{"compound": "orthorhombic VWO5", "space_group": "Amm2", "method": "CHGNet 0.3.0 (machine-learned potential)", "remark": "without LO-TO splitting", "highest phonon wavenumber at q = 0 (without LO–TO splitting) [1/cm]": 763}
{"compound": "monoclinic SnGeTe2", "space_group": "Cm", "system": "+3.6% shear, axes [001] and [010]", "method": "HSE", "theoretical energy band gap [eV]": 0.22}
{"compound": "Fe2Co5Ni", "space_group": "P4/mmm", "method": "PET-OMat-S (machine-learned potential)", "single-crystal elastic constant C44 [GPa]": 88.24, "Poisson's ratio from the Hill-averaged bulk and shear moduli": 0.339, "longitudinal wave velocity of the polycrystalline aggregate [km/s]": 5.290, "transverse elastic wave velocity in the polycrystal [km/s]": 2.609, "elastic-constant Debye temperature TD [K]": 391.2}
{"compound": "orthorhombic GaAl2N2As", "space_group": "Imm2", "method": "PET-OMat-S (machine-learned potential)", "formation enthalpy [eV per atom]": -0.70}
{"compound": "zinc-blende CdTe", "space_group": "F-43m", "system": "+3% shear strain between [110] and [001]", "method": "GGA-PBEsol", "nearest-neighbor distance averaged over all atoms [angstrom]": 2.804, "minimum distance from Cd to its nearest neighbors [angstrom]": 2.804, "longest Cd bond length in the first coordination shell [angstrom]": 2.820}
{"compound": "rhombohedral Ni4AgCuSn2", "space_group": "R-3m", "system": "+0.75% (10-10) biaxial strain", "method": "GGA-PBE", "mean atomic volume [Å³/atom]": 14.2}
{"compound": "tetragonal CuAgCl2", "space_group": "P-4m2", "method": "GFN1-xTB (tight binding)", "remark": "doubtful: it relaxed to a cell whose proportions differ from the given one's by over 8%", "bulk modulus K [GPa]": 51}
{"compound": "orthorhombic ScPtZn", "space_group": "Cmcm", "method": "AM05", "electronic density of states near the Fermi level (within about 0.2 eV) [states/eV per atom]": 0.496}
{"compound": "orthorhombic Ni4O5", "space_group": "Cmcm", "method": "GGA-PBEsol", "formation enthalpy [eV per atom]": -0.76}
{"compound": "orthorhombic FeSeS", "space_group": "Pmn2_1", "method": "GGA-PBEsol", "a [angstrom]": 3.454, "unit-cell parameter b [angstrom]": 4.565, "unit-cell parameter c [angstrom]": 5.529, "mass per unit volume [g/cm3]": 6.357, "nearest-neighbor distance averaged over all atoms [angstrom]": 2.251, "minimum distance from S to its nearest neighbors [angstrom]": 2.219}
{"compound": "alpha-cristobalite SiO2", "space_group": "P4_12_12", "method": "MACE-MPA-0 (machine-learned potential)", "mean atomic volume [Å³/atom]": 15.5, "experiment": "volume 14.27 Å³/atom (296 K, diffraction)"}
{"compound": "orthorhombic AlPS4", "space_group": "I222", "method": "PBE+D3(BJ)", "lowest q = 0 optical phonon frequency ν_opt (minus sign if imaginary) [1/cm]": 79.40, "average electronic part of the relative permittivity": 4.435, "n∞ (orientational average)": 2.106}
{"compound": "tetragonal Al3PAs2", "space_group": "I-4m2", "method": "GGA-PBE", "a [angstrom]": 4.001, "unit-cell parameter c [angstrom]": 16.95, "mass per unit volume [g/cm3]": 3.204, "nearest-neighbor distance averaged over all atoms [angstrom]": 2.439}
{"compound": "tetragonal Mn2GaAlIn2", "space_group": "P4mm", "method": "GGA-PBEsol", "remark": "not the ground state", "formation enthalpy [eV per atom]": 0.01}
{"compound": "La2ZnPbO6", "space_group": "P4/mmm", "method": "r²SCAN", "theoretical energy band gap [eV]": 0.53}
{"compound": "tetragonal KMgScN2", "space_group": "P-4m2", "system": "[001] axis strained by +2.4%, remaining dimensions unchanged", "method": "PBE+rVV10L", "lowest q = 0 optical phonon frequency ν_opt (minus sign if imaginary) [1/cm]": 48.27}